Calculated properties

[HSE06 hybrid DFT] Mn4Co8ZnIn3 in Pm-3m, -1% biaxial strain in the (110) plane: net spin moment = 1.74 μ_B/atom
[rev-vdW-DF2] MnCdS2 in P-4m2, on the lattice of MnCoS2: net spin moment = 1.06 μ_B/atom
[LAK] hexagonal close-packed Ni, +2.25% shear strain between [0001] and [1-100]: net spin moment = 0.74 μ_B/atom; vs experimental value: unstrained Ni (Fm-3m): saturation moment per atom 0.6 μB (bulk value)
[GGA-PBEsol] MnCu4Hg5 in P4/mmm, +1.2% biaxial strain in the (001) plane: net spin moment = 0.37 μ_B/atom
[DFT-LDA] Co3Pd2 in P-3m1: net spin moment = 0.00 μ_B/atom
[GGA-PBEsol] AgCo4 in I4/m: net spin moment = 1.31 μ_B/atom
[r2SCAN meta-GGA] Fe3Pb2 in R-3m, on the lattice of Fe3Sn2: net spin moment = 1.41 μ_B/atom
[GGA-PBEsol] ZrCuAl in Imma: net spin moment = 0.20 μ_B/atom
[rev-vdW-DF2] CuSbF6 in P3m1: net spin moment = 0.08 μ_B/atom
[r2SCAN-L] VFeNi4 in Cmmm (remark: doubtful): net spin moment = 0.00 μ_B/atom
[PBEsol+SOC] Rb2NaFeH6 in P-3m1: net spin moment = 0.10 μ_B/atom
[r2SCAN meta-GGA] Ti5Au7 in C2/m: net spin moment = 0.41 μ_B/atom
[OFR2] CoPt3 in P4/mmm: net spin moment = 0.70 μ_B/atom; vs experimental value: Co0.25Pt0.75 (Pm-3m): saturation moment per atom 0.7 μB
[r2SCAN meta-GGA] MnBAsO in Pmc21: net spin moment = 0.00 μ_B/atom
[GGA-PBEsol] USiS in P4/nmm, +0.8% biaxial strain in the (001) plane: net spin moment = 0.56 μ_B/atom
[r2SCAN meta-GGA] MnCr2SiSe6 in R3, +2% biaxial strain in the (0001) plane, other dimensions held: net spin moment = 1.10 μ_B/atom
[r2SCAN meta-GGA] BaAl2V2O8 in P-3, on the lattice of BaAl2Zr2O8: net spin moment = 0.15 μ_B/atom
[DFT-LDA] PuAl3 in R-3m (remark: not the ground state): net spin moment = 1.34 μ_B/atom
[HISS] UPtSn in P-62m: net spin moment = 1.04 μ_B/atom
[SCAN+rVV10] Ca3CrN3 in Cmcm, on the lattice of Ca3TiN3: net spin moment = 0.14 μ_B/atom
[SOGGA11] Zr2FeAl3 in P63/mmc (remark: not the ground state; doubtful): net spin moment = 0.09 μ_B/atom
[optB86b-vdW] CsRuO3 in P21/c (remark: not the ground state; doubtful): net spin moment = 0.05 μ_B/atom
[HSE06 hybrid DFT] Cu6SiO8 in F-43m: net spin moment = 0.40 μ_B/atom
[BEEF-vdW] Fe3Pd4 in C2/m: net spin moment = 1.44 μ_B/atom